Computed values

crystal	symmetry	system	method	remark	result	lab value
monoclinic Ge2SiC3	#8	-	DFT (PBE)	-	unit cell dimension a 10.57 Å; cell parameter along the b axis 3.209 Å; c-axis length 4.682 Å; crystallographic density Dx 4.857 g/cm³; avg. NN distance rNN 1.786 Å; interaxial angle β in the conventional cell 115.6 deg	-
monoclinic NaLiAl2O4	#7	Zn atom occupying a Li lattice site, 1 of 4 replaced	DFT (PBE)	-	unit cell dimension a 5.139 Å; cell parameter along the b axis 6.900 Å; c-axis length 5.457 Å; mean dopant–neighbour distance over the 3 closest atoms 2.212 Å; ΔV/V (per-atom volumes) 2.318 %	-
trigonal Ga3Al3P2As4	#156	Pb atom occupying a Ga lattice site (site 3 of 3), 1 of 9 replaced	DFT (PBEsol)	-	unit cell dimension a 3.996 Å; c-axis length 19.49 Å; mean dopant–neighbour distance over the 4 closest atoms 2.712 Å; ΔV/V (per-atom volumes) 2.386 %	-
hexagonal Hf3Sb	#194	-	DFT (PBE)	-	unit cell dimension a 6.227 Å; c-axis length 5.153 Å; crystallographic density Dx 12.61 g/cm³; avg. NN distance rNN 3.090 Å; shortest nearest-neighbor distance 3.082 Å	Hf3Sb (Fe3P type, I-4): density = 12.37 g/cm³ (X-ray density, X-ray powder diffraction)
rhombohedral Ga2Al3PSb4	#160	-	DFT (r2SCAN)	-	unit cell dimension a 4.259 Å; c-axis length 52.20 Å; crystallographic density Dx 4.486 g/cm³; avg. NN distance rNN 2.571 Å; shortest nearest-neighbor distance 2.377 Å	-
gamma-tungsten trioxide	-	Mo atom occupying a W lattice site (site 1 of 2), 1 of 8 replaced	DFT (PBEsol)	doubtful: the cells may differ in a second way, such as a distortion that only some of them made, so their differences needn't come from the stated change	unit cell dimension a 7.641 Å; cell parameter along the b axis 7.462 Å; c-axis length 7.640 Å; mean dopant–neighbour distance over the 6 closest atoms 1.922 Å; ΔV/V (per-atom volumes) -0.714 %	-
Ba3BAsO3	P63/mmc	-	DFT (PBE)	-	unit cell dimension a 5.564 Å; c-axis length 13.97 Å	a = 5.528, c = 13.606 Å (diffraction)
rhombohedral SnCSi6	#160	Bi atom occupying a Sn lattice site, 1 of 4 replaced	DFT (PBEsol)	-	unit cell dimension a 7.491 Å; c-axis length 9.281 Å; mean dopant–neighbour distance over the 4 closest atoms 2.551 Å; ΔV/V (per-atom volumes) 0.728 %	-
defect chalcopyrite CdAl2Te4	I-4	Ag substituting for Cd, 1 in 5	DFT (LDA)	-	unit cell dimension a 6.036 Å; c-axis length 11.71 Å; mean dopant–neighbour distance over the 4 closest atoms 2.710 Å; ΔV/V (per-atom volumes) -1.181 %	-
hexagonal NaNbSeS	#187	-	DFT (LDA)	-	unit cell dimension a 3.409 Å; c-axis length 14.36 Å; crystallographic density Dx 5.217 g/cm³; avg. NN distance rNN 2.585 Å; shortest nearest-neighbor distance 2.484 Å	-
monoclinic Sc5GaN6	#12	Cd atom occupying a Sc lattice site (site 1 of 3), 1 of 10 replaced	DFT (PBEsol)	-	unit cell dimension a 16.29 Å; cell parameter along the b axis 3.147 Å; c-axis length 5.456 Å; mean dopant–neighbour distance over the 6 closest atoms 2.331 Å; ΔV/V (per-atom volumes) 1.395 %	-
monoclinic SnGe9	#8	-	DFT (r2SCAN)	-	unit cell dimension a 7.067 Å; cell parameter along the b axis 4.080 Å; c-axis length 16.83 Å	-
trigonal Au5CuSn6	#164	Pd atom occupying an Au lattice site (site 2 of 3), with 20% palladium	DFT (PBE)	-	unit cell dimension a 4.312 Å; c-axis length 16.69 Å; mean dopant–neighbour distance over the 8 closest atoms 2.803 Å; ΔV/V (per-atom volumes) -2.550 %	-
gamma-copper(I) iodide	-	-	DFT (PBEsol)	-	unit cell dimension a 5.933 Å; crystallographic density Dx 6.058 g/cm³; avg. NN distance rNN 2.569 Å; average distance d_avg from I to the 4 nearest atoms 2.569 Å	a = 6.043 Å (sphalerite, 298 K), density = 5.67 g/cm³ (cubic, 298 K)
orthorhombic MgSiN2	Pna21	-	DFT (PBE)	-	unit cell dimension a 5.321 Å; cell parameter along the b axis 6.506 Å; c-axis length 5.038 Å; crystallographic density Dx 3.063 g/cm³; avg. NN distance rNN 1.840 Å; shortest nearest-neighbor distance 1.752 Å	a = 5.272, b = 6.473, c = 4.986 Å (300 K, time-of-flight neutron powder diffraction, on the paper's own axes), density = 3.12 g/cm³ (X-ray density, X-ray powder diffraction)
Mo4SSe7	P3m1	Al substituting for Mo (site 2 of 4), 1 in 12	r2SCAN+D3(BJ)	-	unit cell dimension a 3.306 Å; c-axis length 25.75 Å; mean dopant–neighbour distance over the 6 closest atoms 2.553 Å; ΔV/V (per-atom volumes) 0.967 %	-
hexagonal Nb3CN2	#187	-	DFT (PBEsol)	-	unit cell dimension a 2.966 Å; c-axis length 8.545 Å	-
monoclinic Ge2SiN4	#6	-	DFT (PBEsol)	-	unit cell dimension a 7.903 Å; cell parameter along the b axis 3.026 Å; c-axis length 7.913 Å	-
cubic Zr3TaC4	#221	-	DFT (PBEsol)	-	unit cell dimension a 4.603 Å	-
TaNbN2	-	(010) surface slab, roughly 12 angstroms thick, using the ordered phase's crystallographic axes	DFT (PBE)	-	unit cell dimension a 3.204 Å; cell parameter along the b axis 5.679 Å; avg. NN distance rNN 2.027 Å; out-of-plane distance between the outermost atoms 9.905 Å	-
tetragonal Li4PbSe2I2	#123	S atom occupying an I lattice site (8-fold site), 1 of 8 replaced	DFT (PBE)	-	unit cell dimension a 4.687 Å; c-axis length 11.11 Å; mean dopant–neighbour distance over the 8 closest atoms 2.591 Å; ΔV/V (per-atom volumes) -4.132 %	-
bcc tantalum	-	-	DFT (PBE)	-	unit cell dimension a 3.320 Å; crystallographic density Dx 16.42 g/cm³; avg. NN distance rNN 2.875 Å; average distance d_avg from Ta to the 8 nearest atoms 2.875 Å	a = 3.296 Å (polycrystal, 298 K), density = 16600 kg/m³, or 16.6 g/cm³ (at STP)
Co3NiSi8	Cmmm	-	DFT (LDA)	-	unit cell dimension a 7.501 Å; cell parameter along the b axis 10.59 Å; c-axis length 3.739 Å	-
monoclinic BeZn4SeTe4	#8	-	DFT (PBEsol)	-	unit cell dimension a 7.224 Å; cell parameter along the b axis 4.172 Å; c-axis length 17.20 Å	-
trigonal ZrSnS4	#164	Cl atom occupying a S lattice site (site 2 of 4), 1 of 24 replaced	PBE+D3(BJ)	-	unit cell dimension a 3.659 Å; c-axis length 23.08 Å; mean dopant–neighbour distance over the 3 closest atoms 2.751 Å; ΔV/V (per-atom volumes) 0.743 %	-
HfTa2C3	I4/mmm	-	DFT (PBEsol)	-	unit cell dimension a 3.175 Å; c-axis length 13.46 Å	-
orthorhombic scandium monosulfide	#71	Zr atom occupying a Sc lattice site, -0.75% equibiaxial strain parallel to (110), Zr doping level 12.5%	DFT (PBEsol)	-	unit cell dimension a 3.616 Å; cell parameter along the b axis 3.667 Å; c-axis length 5.114 Å; mean dopant–neighbour distance over the 6 closest atoms 2.589 Å; ΔV/V (per-atom volumes) 0.019 %	-
monoclinic W3Mo2Si10	#12	Al atom occupying a Si lattice site (site 3 of 5), with 5% aluminum	DFT (PBEsol)	-	unit cell dimension a 8.487 Å; cell parameter along the b axis 3.199 Å; c-axis length 15.02 Å; mean dopant–neighbour distance over the 10 closest atoms 2.630 Å; ΔV/V (per-atom volumes) 0.528 %	-
orthorhombic InGaP2	#31	Hg atom occupying a Ga lattice site, 1 of 8 replaced	DFT (r2SCAN)	-	unit cell dimension a 4.025 Å; cell parameter along the b axis 8.074 Å; c-axis length 5.696 Å; mean dopant–neighbour distance over the 4 closest atoms 2.527 Å; ΔV/V (per-atom volumes) 1.205 %	-
orthorhombic GaAlAsSb	#25	-3% biaxial strain in the (001) plane, {001} in the parent tetragonal cell	DFT (PBE)	-	unit cell dimension a 4.103 Å; cell parameter along the b axis 4.110 Å; c-axis length 6.139 Å	-
trigonal Si3Ge2Sn	#156	As atom occupying a Ge lattice site (site 4 of 4), 1 of 12 replaced	DFT (PBEsol)	-	unit cell dimension a 4.041 Å; c-axis length 19.71 Å; mean dopant–neighbour distance over the 4 closest atoms 2.540 Å; ΔV/V (per-atom volumes) 0.353 %	-
orthorhombic AlGaZnO4	#74	Li atom occupying a Zn lattice site, 1 of 4 replaced	DFT (r2SCAN)	-	unit cell dimension a 5.724 Å; cell parameter along the b axis 5.843 Å; c-axis length 8.213 Å; mean dopant–neighbour distance over the 4 closest atoms 1.968 Å; ΔV/V (per-atom volumes) -0.561 %	-